First-principles data

Mg2PCl (P3m1), (11-20) face, 5.9 Å thick film | TPSS | ionization energy 4.94 eV
In2AlAs3 (I-4m2), (100) surface, 4.2 Å film | optB88-vdW | ionization energy 5.21 eV
MgSnN2 (R3m), (11-20) face, 10.1 Å thick film | r2SCAN | ionization energy 5.08 eV
Cd2HgS2Se (P3m1), (11-20) surface, 4.3 Å film | BLYP | ionization energy 5.39 eV
KO3Cl phase II (R3m), (11-20) surface, 17.1 Å film | LDA | ionization energy 6.47 eV
Li4NH, (001)-oriented slab, film thickness ~10 Å | PBE0@PBE | ionization energy 3.60 eV
Ge3C (P3m1), (11-20) face, 7.3 Å thick film | PBE | ionization energy 4.48 eV
InN (F-43m), (110) surface, 14.3 Å film | WC | ionization energy 5.22 eV
ordered Zr0.5Ti0.5O2 (Pmc21), (110) face, 3.6 Å thick film | PBE | ionization energy 7.26 eV
3R-MoSSe (R3m), sheet, 1 layer | PBE+D2 (remark: doubtful) | ionization energy 6.00 eV
Al2O3, (0001) film, about 9 Å thick | AM05 | ionization energy 6.69 eV
In5GaTe6, 2D sheet | AM05 | ionization energy 5.25 eV
Cd2MgSe3 (I-4m2), (100) face, 6.4 Å thick film | PBEsol | ionization energy 5.73 eV
ordered KCl0.5Br0.5 (R-3m), (11-20) face, 6.8 Å thick film | PBE+D3(BJ) | ionization energy 5.50 eV
CdI2-type MgI2 (P-3m1), sheet, 3 layers | LDA | ionization energy 6.44 eV
PbSnO2 (Imma), 2D sheet, 2L | SCAN | ionization energy 4.45 eV
InGaAlP3 (P3m1), (11-20) face, 4.0 Å thick film | LDA | ionization energy 5.81 eV
ordered InTe0.5Se0.5 (R3m), 2D sheet, 2L | revPBE+D3 (remark: doubtful) | ionization energy 4.76 eV
K2GeF6 (P-3m1), (10-10) surface, 19.5 Å film | LDA | ionization energy 7.68 eV
14H-CdI2 (P3m1), sheet, 1 layer | PBEsol+D3(BJ) | ionization energy 6.20 eV
ordered Si0.5Sn0.5 (Ama2), (100) face, H-terminated 8.4 Å slab | r2SCAN+rVV10 | ionization energy 4.76 eV
c-BN, (110) face, 6.4 Å thick film | PBE | ionization energy 6.51 eV
Cd2AsI (P3m1), sheet, 3 layers | PBE+D3(BJ)+SOC (remark: doubtful) | ionization energy 3.94 eV
chalcopyrite CuInSe2 (I-42d), (110) face, 8.3 Å thick film | PBE | ionization energy 5.01 eV; vs experiment: CuInSe2 (I-42d): ionisation energy = 5.65 eV (single crystal, (011) face, photoelectron spectroscopy)
zincblende GaSb, (110) face, 8.6 Å thick film | HSE06 | ionization energy 4.91 eV; vs experiment: ionisation energy = 4.76 eV (single crystal, (110) face, photoelectric threshold)
rhombohedral GeSe, 2D sheet, 2L | HSE06@PBE (remark: doubtful) | ionization energy 5.84 eV; vs experiment: GeSe (orthorhombic layered, Pnma): ionisation energy = 5.48 eV (XPS)
ordered Cd0.5Hg0.5Te (P3m1), (11-20) face, 6.8 Å thick film | optB88-vdW | ionization energy 5.35 eV
Si2CGe (Pmn21), (100) face, 8.4 Å thick film | PBEsol | ionization energy 4.82 eV
alpha-CsSO2F (Pnma), (010) face, 6.3 Å thick film | PBEsol | ionization energy 6.38 eV
wurtzite AlAs, (10-10) face, 10.4 Å thick film | PBEsol | ionization energy 5.38 eV; vs experiment: AlAs (F-43m): ionisation energy = 6 eV
akimotoite (MgSiO3), (11-20) face, 7.1 Å thick film | PBEsol | ionization energy 6.65 eV
Ge5SSe2Te2 (Cm), (010) surface, 8.0 Å film | HSE06 | ionization energy 4.98 eV